Calculated properties

* gamma-copper iodide: DFT (PBEsol) bulk modulus 51 GPa [measured: bulk modulus 36.6 GPa (powder, high-pressure neutron diffraction)]
* cubic sodium selenoantimonate, +1% biaxial strain in the (001) plane: revPBE volume 29.5 Å³ per atom [measured: unstrained Na3SbSe4 (I-43m): volume 26.38 Å³/atom (diffraction)]
* NbMo3N4 (P4/mmm): PET-OMat-S (machine-learned potential) formation energy -0.32 eV per atom
* Al2AsSb (P-4m2), +2% biaxial strain in the (001) plane: PBEsol on HSE06 bands + SOC (remark: doubtful) hole mobility at 300 K (mean over directions) 308.2 cm²/(V s), hole mobility at 300 K (in the strained plane, on average) 281.4 cm²/(V s)
* c-boron arsenide: DFT (PBEsol) (remark: without LO-TO splitting) highest zone-center phonon frequency 695 cm⁻¹ [measured: highest zone-centre phonon 698 cm⁻¹ (zinc blende, single crystal, 294 K, Raman spectroscopy)]
* AlInO3 (R3m), +2.4% biaxial strain in the (0001) plane: PW91 theoretical smallest direct gap 1.846 eV
* AlBPSb (P3m1), at 3 GPa: PBE0 theoretical band gap 2.00 eV
* bromellite (beryllium oxide), -1.5% biaxial strain in the (0001) plane: Tersoff (force field) volume 7.2 Å³ per atom [measured: unstrained BeO (P63mc): volume 6.90 Å³/atom (diffraction)]
* GaCaSiH (P3m1): DFT (PBEsol) elastic constant C44 41.31 GPa, Poisson's ratio (Hill average) 0.197, longitudinal speed of sound in a polycrystal 5.841 km/s, transverse speed of sound in a polycrystal 3.587 km/s, elastic Debye temperature 463.8 K
* NiSi3P4 (I-42m), +1% biaxial strain in the (001) plane: DFT (r2SCAN) strain normal to the (001) plane -0.894 %
* copper(I) oxide (Pn-3m), -1% biaxial strain in the (001) plane: DFT (PBEsol) (remark: without LO-TO splitting) highest zone-center phonon frequency 664 cm⁻¹ [measured: unstrained Cu2O (cuprite, Pn-3m): highest zone-centre phonon 605 cm⁻¹ (single crystal, infrared reflectance with Kramers-Kronig transformation)]
* α-diplatinum silicide, +3.38% shear strain between [100] and [001]: RPBE density of states within about 0.2 eV of the Fermi level 0.258 states/eV per atom, mean Fermi velocity 10.29 10⁵ m/s, energy relative to the unstrained cell 3.206 meV/atom, shear stress 1.860 GPa